First-principles data

1. NbWSn2Se8 [P3m1], at 6 GPa: r²SCAN+rVV10 theoretical band gap 0.0 eV
2. Ge₂Si₅C₅ [No. 8], at 4 GPa: MS2 theoretical band gap 0.0 eV
3. MgSn₂O₅ [No. 63], +2% uniaxial strain along [010], other dimensions held: DFT (PBE) theoretical band gap 1.8 eV
4. MgZnAl₄O₈ [No. 216], at 5 GPa: HSE06@PBE theoretical band gap 6.4 eV
5. In₂GaAlS₆ [No. 8]: PBE+D3 theoretical band gap 1.1 eV
6. Ga₂AlN₃ [No. 186]: DFT (PBEsol) theoretical band gap 2.5 eV; vs expt.: Ga2AlN3 (alloy, P63mc): band gap = 4.09 eV (film, photoluminescence peak)
7. VHfS₄ [No. 12]: rVV10 theoretical band gap 0.0 eV
8. TiTaAl₂ [No. 12], +0.75% uniaxial strain along [010]: DFT (PBEsol) theoretical band gap 0.0 eV
9. Mo2Se3Te [P3m1], -0.75% uniaxial strain along [0001]: GW (G₀W₀@PBE) theoretical band gap 0.9 eV; vs expt.: Mo2Se3Te (alloy, P63/mmc): optical gap = 1.42 eV (1 layer, photoluminescence peak)
10. A7 Sb, +0.5% biaxial strain in the (0001) plane: RPBE theoretical band gap 0.0 eV; vs expt.: unstrained Sb (amorphous): band gap = 0.1 eV
11. InAlN₂ [No. 187]: GW (G₀W₀@PBE) theoretical band gap 1.6 eV; vs expt.: Al0.5In0.5N (alloy, wurtzite, P63mc): optical gap = 2.56 eV (film, sputtered on sapphire, degenerate n-type 10^20-10^21 cm-3, Burstein-Moss shifted)
12. LaYGa₂O₆ [No. 155], at 5 GPa: HSE06@PBE theoretical band gap 5.4 eV
13. rock-salt CaS [Fm-3m]: HSE06 hybrid DFT theoretical band gap 3.6 eV; vs expt.: band gap = 4.4 eV
14. half-Heusler ScPdSb [No. 216]: HSEsol theoretical band gap 0.5 eV; vs expt.: band gap = 0.23 eV
15. HfZrSnS₆ [No. 156], +2% biaxial strain in the (0001) plane: HSE06@PBE theoretical band gap 1.8 eV
16. InGaAlP₃ [No. 156], started as P3m1 (form 2): HSE06@PBE theoretical band gap 1.7 eV
17. MnP [Pnma]: revPBE theoretical band gap 0.0 eV; vs expt.: band gap = 0 eV (a metal, no gap)
18. HfS₂, nanosheet: HSE06@PBE theoretical band gap 2.0 eV
19. NaYC₂O₆ [No. 5], +1.6% uniaxial strain along [100], other dimensions held: DFT (PBE) theoretical band gap 4.6 eV
20. Ge₂SSe [No. 31], -1.2% biaxial strain in the (010) plane: rev-vdW-DF2 theoretical band gap 0.5 eV; vs expt.: unstrained Ge2SSe (alloy, Pnma): band gap = 1.28 eV (optical absorption)
21. WMoO₆ [No. 74], +1.5% uniaxial strain along [010], other dimensions held: AM05 (remark: doubtful: the gap is so narrow that the bands may be crossed or inverted) theoretical band gap 0.0 eV
22. KRbCu2F6 [Fm-3m]: DFT (PBEsol) theoretical band gap 0.0 eV
23. RbGeI3 [Pm-3m]: GW (G₀W₀@PBE) theoretical band gap 0.8 eV
24. In₂GeSiO₇ [No. 8]: r2SCAN meta-GGA theoretical band gap 3.2 eV
25. Hf₂TiSe₆ [No. 164]: AM05 theoretical band gap 0.0 eV
26. Li₂CaMn₃O₈ [No. 166]: HSE06 hybrid DFT theoretical band gap 3.4 eV
27. KAgBr₂ [No. 164], at 2 GPa: r2SCAN meta-GGA theoretical band gap 2.9 eV
28. SiPb [No. 186], on the lattice of SiIn: vdW-DF theoretical band gap 0.0 eV
29. TiWCN [P3]: WC theoretical band gap 0.0 eV
30. W3MoSe8 [P-6m2]: HSE06 hybrid DFT theoretical band gap 1.4 eV
31. Ba2ZrPbO6 [P4/mmm]: DFT (PBE) theoretical band gap 0.3 eV
32. ZrPdNi₂Si₄ [No. 6], +1.5% biaxial strain in the (001) plane: r2SCAN meta-GGA theoretical band gap 0.0 eV